Computed values

| formula | space group | case | method | result | lab value |
|---|---|---|---|---|---|
| Mg8Pd2In3 | Cmmm | - | DFT-r2SCAN | ω_p 5.12 eV; root-mean-square Fermi velocity 8.09 ×10⁵ m/s; electrical resistivity times electron MFP 16.1 ×10⁻¹⁶ Ω m²; smallest intraband plasma frequency 3.85 eV; plasma frequency along the direction where it is highest 5.71 eV; ρλ product along the best axis 13.4 ×10⁻¹⁶ Ω m² | - |
| La3Pt2Ag2Ge4 | Immm | - | DFT-r2SCAN | ρ × λ (worst axis) 21.6 ×10⁻¹⁶ Ω m² | - |
| MgAl4 | Immm | - | DFT-r2SCAN | average Mg Bader charge 1.50 e; average Al Bader charge -0.37 e | - |
| Au4In2Sn | R-3m | - | DFT-r2SCAN | R at λ = 450 nm 79 %; R at λ = 550 nm 83 %; R at λ = 633 nm 85 %; R at λ = 650 nm 85 % | - |
| NaCuAsO4 | P21/c | - | DFT-r2SCAN | E_form -1.41 eV/atom | - |
| Ti3Co4Ga | R-3m | - | DFT-r2SCAN | ε_2^inter(0.5 eV) 45; ε_2^inter(0.75 eV) 23; ε_2^inter(1 eV) 13; ε_2^inter(1.25 eV) 12; ε_2^inter(1.5 eV) 12; ε_2^inter(2 eV) 29 | - |
| CsSnH | P21/m | - | r2SCAN + spin-orbit coupling | E_g (r2SCAN+SOC) 0.78 eV | - |
| Fe5Ni2Pt | I4/mmm | - | DFT-r2SCAN | ω_p 5.93 eV; root-mean-square Fermi velocity 5.27 ×10⁵ m/s; electrical resistivity times electron MFP 9.13 ×10⁻¹⁶ Ω m²; smallest intraband plasma frequency 5.56 eV; plasma frequency along the direction where it is highest 6.10 eV; ρλ product along the best axis 7.97 ×10⁻¹⁶ Ω m² | - |
| SrPdAgAs2 | P4/nmm | - | DFT-r2SCAN | rigidity modulus 30.7 GPa; modulus of elasticity 81.9 GPa; ν 0.33; calculated density 7.13 g cm⁻³; bulk modulus B 81.2 GPa; universal anisotropy index (5G_V/G_R + K_V/K_R − 6) 0.22 | - |
| Y4SbTe2Se | P2/m | - | r2SCAN+rVV10 | calculated band gap 0.00 eV | - |
| Hf3NbZn8 | R3m | - | DFT-r2SCAN | ⟨V_Bader⟩(Hf) 16.3 Å3; ⟨V_Bader⟩(Nb) 18.4 Å3; ⟨V_Bader⟩(Zn) 15.2 Å3 | - |
| ScHfFeCo | F-43m | - | DFT-r2SCAN | atomic volume 15.4 Å³ per atom | - |
| aluminum thiophosphate (AlPS4) | C2/m | - | DFT-HSE06 | calculated lowest direct bandgap 3.18 eV; calculated band gap including spin-orbit coupling 2.99 eV | - |
| Cu6CrO8 | Pm-3 | - | r2SCAN+U | energy offset ΔE to the next same-spin valence band 0.10 eV | - |
| K3Mo4O13F·3H2O | P-1 | - | DFT-r2SCAN | O–H nearest-neighbor distance 0.97 Å; Mo–O nearest-neighbor distance 1.71 Å; Mo–F nearest-neighbor distance 1.92 Å; K–F nearest-neighbor distance 2.66 Å; K–O nearest-neighbor distance 2.66 Å | - |
| calcium titanium oxide (CaTiO3) | R-3c | - | DFT-r2SCAN | main component V_zz of the EFG tensor at Ca 2.85 ×10²¹ V/m²; Ca-site field-gradient asymmetry parameter 0.00; absolute value of eQV_zz/h at the calcium nucleus 2.81 MHz; max. NQR freq. (Ca) 0.602 MHz; main component V_zz of the EFG tensor at Ti 0.90 ×10²¹ V/m²; Ti-site field-gradient asymmetry parameter 0.00 | CaTiO3 (Pnma): field gradient asymmetry 0.75 (for Ca, by solid-state nuclear magnetic resonance, on a powder), quadrupole coupling 2.09 MHz (for Ca, for ⁴³Ca, by solid-state nuclear magnetic resonance, on a powder) |
| La3Rh2Ge7 | Cmmm | - | DFT-r2SCAN | avg. Im ε_inter for λ from 800 to 2500 nm 33 | - |
| La3MnCo8 | R3m | - | DFT-r2SCAN | average La Bader charge 1.10 e; average Mn Bader charge 0.42 e; average Co Bader charge -0.46 e | - |
| Ba2AgZn2Al | Ibam | - | DFT-r2SCAN | main component V_zz of the EFG tensor at Ba 2.48 ×10²¹ V/m²; Ba-site field-gradient asymmetry parameter 0.11; absolute value of eQV_zz/h at the barium nucleus 14.2 MHz; max. NQR freq. (Ba) 7.09 MHz; main component V_zz of the EFG tensor at Ag 4.73 ×10²¹ V/m²; Ag-site field-gradient asymmetry parameter 0.45 | - |
| ThCoBi | F-43m | - | DFT-HSE06 | calculated band gap 1.08 eV | - |
| Ni6PdAl | P4/mmm | - | DFT-r2SCAN | net magnetic moment μ 0.42 μB per atom | - |
| Au6Ga2Sb | C2/m | - | DFT-r2SCAN | ρ × λ (worst axis) 19.3 ×10⁻¹⁶ Ω m² | - |
| Sc8P3Te3S | R-3m | - | DFT-r2SCAN | ε_2^inter(0.5 eV) 35; ε_2^inter(0.75 eV) 17; ε_2^inter(1 eV) 12; ε_2^inter(1.25 eV) 9.4; ε_2^inter(1.5 eV) 8.0; ε_2^inter(2 eV) 8.7 | - |
| Sc3Au2Zn2 | Cmmm | - | DFT-r2SCAN | D(E_F) 0.80 per eV per atom | - |
| Ti2Ru5AlB2 | P4/mbm | 99Ru Mössbauer spectrum | DFT-r2SCAN | average Mössbauer isomer shift (IS) referenced to ruthenium metal -0.17 mm/s | - |
| ZnAlF6 | R-3 | - | DFT-r2SCAN | real part of the dielectric constant at a wavelength of 633 nm 0.32; Im(ε) at 633 nm 0.94 | - |
| Sc3HfNi8 | R3m | - | DFT-r2SCAN | width of the energy range where the principal components of Re ε differ in sign 0.00 eV; avg. Im ε_inter for λ from 800 to 2500 nm 56 | - |
| Sr2BiScO6 | R-3 | - | DFT-r2SCAN | calculated smallest direct gap including spin–orbit coupling (SOC) 2.75 eV | - |
| CaMn6As4 | P-6m2 | - | DFT-r2SCAN | Pugh's ratio B/G 1.39; longitudinal wave speed c_L 4.67 km s⁻¹; v_t 2.83 km s⁻¹; mean sound velocity v_m 3.13 km s⁻¹; Debye characteristic temperature 360 K; κ_ph,min 0.86 W/m-K | - |
| LaSc2Se4 | Cmcm | - | DFT-HSE06 | calculated band gap 0.00 eV | - |
| Ru2Si | Pnma | - | DFT-r2SCAN | real part of the dielectric constant at a wavelength of 633 nm -0.21; Im(ε) at 633 nm 33 | - |
| BaYNi10 | Pmmm | - | DFT-r2SCAN | calculated band gap 0.00 eV | - |